Simulation summary

* hcp Re [P6₃/mmc, #194]: DFT-PBEsol D_calc 21.24 g/cm^3, mean nearest-neighbor separation 2.731 Å, a 2.751 Å, c lattice constant 4.443 Å, ⟨dNN⟩ (Re site, 12-fold coordination) 2.741 Å; vs observed: density = 21.04 g/cm³ (hexagonal, 293 K), a = 2.76 Å (hexagonal)
* rosiaite-type CaSb₂O₆: DFT-PBEsol volume per atom 13 Å^3/atom; vs observed: volume = 13.27 Å³/atom (294 K, diffraction)
* c-BN: DFT-PBEsol hole effective mass (harmonic mean over directions) 0.520 mₑ, Hill shear modulus 390.0 GPa, E_Hill 875.1 GPa, c11 792.3 GPa, c12 182.4 GPa; vs observed: shear modulus = 405 GPa (cubic (c-BN)), Young's modulus = 850 GPa (cubic, polycrystal, bulk, 100 nm indent depth, nanoindentation), C11 = 820 GPa (cubic, 298 K), C12 = 190 GPa (cubic (c-BN))
* LiCo₂Ge [Fm-3m, #225]: PET-OMat-S (machine-learned potential) formation energy from the elements -0.2 eV/atom
* α-GeTe [R3m]: DFT-r2SCAN average electron effective mass 0.19 mₑ
* Ca2PI [R-3m], -1.6% biaxial strain in the (11-20) plane: PET-OMat-S+D3(BJ) (machine-learned potential) volume per atom 28 Å^3/atom; vs observed: unstrained Ca2PI (R-3m): volume = 29.75 Å³/atom (diffraction)
* half-Heusler ZrNiSn: DFT-PBE volume per atom 19 Å^3/atom; vs observed: volume = 18.91 Å³/atom (diffraction)
* Cs₃RbF₄ [Pm-3m, #221]: DFT-PBEsol transverse wave speed cT in a polycrystalline solid 1.592 km/s, Debye temperature (elastic) 180.1 K
* La₃PbTe₄ [Pm-3m, #221]: PET-OMAD-S (machine-learned potential) formation energy from the elements -1.1 eV/atom
* BAlP₂ [P-4m2, #115]: DFT (LDA) volume per atom 15 Å^3/atom
* pyrite-type RuSe₂, at 3 gigapascals: PET-OMAD-S (machine-learned potential) (remark: without LO-TO splitting) highest Γ-point phonon frequency 282 cm-1
* AgAl [I4₁/amd, #141]: DFT-r2SCAN volume per atom 16 Å^3/atom; vs observed: AgAl (R-3m): volume = 17.18 Å³/atom (diffraction)